We ran HSE on Y2Sc3N5 in R3m and found that its theoretical smallest valence-to-conduction band gap at the same k-point is 3.409 eV.
When BaMgO8Si2Zn2 in No. 147 is calculated with HSE, the theoretical smallest valence-to-conduction band gap at the same k-point is 5.613 eV.
We ran HSE on ordered Mg0.75Zn0.25Te in No. 166 and found that its theoretical smallest valence-to-conduction band gap at the same k-point is 0.730 eV.
When PbSSeSn in No. 160 is calculated with r²SCANh, the theoretical smallest valence-to-conduction band gap at the same k-point is 0.413 eV.
We ran TASK on Li2CdSiSe2STe in Cm (+0.8% biaxial strain in the (001) plane) and found that its theoretical smallest valence-to-conduction band gap at the same k-point is 3.065 eV.
When magnesium metasilicate ilmenite (+1.5% [1-100] uniaxial strain) is calculated with GGA-PBEsol, the theoretical smallest valence-to-conduction band gap at the same k-point is 5.971 eV. As measured, unstrained MgSiO3 (enstatite, Pbca) has a band gap of 8.8 eV (300 K, normal-incidence specular reflectance).
When ordered In0.5Al0.5N in No. 156 (uniaxial [0001] strain of +1.5%, laterally clamped) is calculated with r²SCAN, the theoretical smallest valence-to-conduction band gap at the same k-point is 0.916 eV. Experimentally, In0.5Al0.5N (alloy, wurtzite, P63mc) has an optical gap of 2.56 eV (film, sputtered on sapphire, degenerate n-type 10^20-10^21 cm-3, Burstein-Moss shifted).
When OPoSr2 in No. 129 is calculated with HSE, the theoretical smallest valence-to-conduction band gap at the same k-point is 2.636 eV.
When BaSr4N2S2 in C2/m is calculated with r²SCAN, the theoretical smallest valence-to-conduction band gap at the same k-point is 1.246 eV.
We ran TASK on ScAl4N5 in I4/m and found that its theoretical smallest valence-to-conduction band gap at the same k-point is 4.009 eV. Experimentally, Al0.8Sc0.2N (alloy, P63mc) has a band gap of 5.0 eV (film, absorption edge from spectroscopic ellipsometry).
We ran HSE on YSc2In3Te6 in C2/m (remark: doubtful: the gap is so narrow that the bands may be crossed or inverted) and found that its theoretical smallest valence-to-conduction band gap at the same k-point is 0.611 eV.
When Cd3GaIn2P3Se3 in No. 8 (at p = 1 GPa) is calculated with HSE, the theoretical smallest valence-to-conduction band gap at the same k-point is 1.494 eV.
We ran TASK on ordered Ba0.25Ca0.75Se in No. 194 and found that its theoretical smallest valence-to-conduction band gap at the same k-point is 4.080 eV.
We ran HSE on KIn3As2Te2 in P-4m2 and found that its theoretical smallest valence-to-conduction band gap at the same k-point is 0.894 eV.
When NaTe in P-1 is calculated with HSE, the theoretical smallest valence-to-conduction band gap at the same k-point is 1.466 eV.
We ran HISS on Ag3FO4S in No. 215 (at p = 8 GPa) and found that its theoretical smallest valence-to-conduction band gap at the same k-point is 4.807 eV.
We ran HSE on chalcopyrite magnesium silicon arsenide (shear strain of +5.4% between the [001] and [100] directions) and found that its theoretical smallest valence-to-conduction band gap at the same k-point is 1.667 eV. Measurements on unstrained MgSiAs2 (I-42d) find a band gap of 1.83 eV.
When Ba3S4Sn in No. 25 (at p = 4 GPa) is calculated with PBEsol+D3(BJ), the theoretical smallest valence-to-conduction band gap at the same k-point is 1.305 eV.
When FeMnSnTa in No. 216 is calculated with HSE, the theoretical smallest valence-to-conduction band gap at the same k-point is 2.016 eV, the direction-averaged hole mass mh (harmonic mean) is 0.489 m_e, the polycrystalline shear modulus in the Voigt-Reuss-Hill approximation is 151.9 GPa, the Young's modulus (Voigt–Reuss–Hill average) is 375.1 GPa, the c11 is 430.1 GPa and the c12 is 137.7 GPa.
When PtS in P42/mmc (+1% uniaxial strain along [100]) is calculated with evGW0@r²SCAN, the theoretical smallest valence-to-conduction band gap at the same k-point is 1.465 eV. As measured, unstrained PtS (tetragonal, B17, P42/mmc) has an optical gap of 0.8 eV (polycrystal).
When CsIr3Rb2S6 in No. 8 (+2% (001) biaxial strain, out-of-plane dimension fixed) is calculated with DD-RSH-CAM, the theoretical smallest valence-to-conduction band gap at the same k-point is 2.811 eV.
We ran HSE on lithium hydrogen selenide in No. 38 and found that its theoretical smallest valence-to-conduction band gap at the same k-point is 3.323 eV.
We ran HSE on barium cadmium tantalate in No. 164 and found that its theoretical smallest valence-to-conduction band gap at the same k-point is 5.312 eV.
We ran M11 on Ca2ISb in No. 166 (using the Pb2SbI cell parameters) and found that its theoretical smallest valence-to-conduction band gap at the same k-point is 6.075 eV.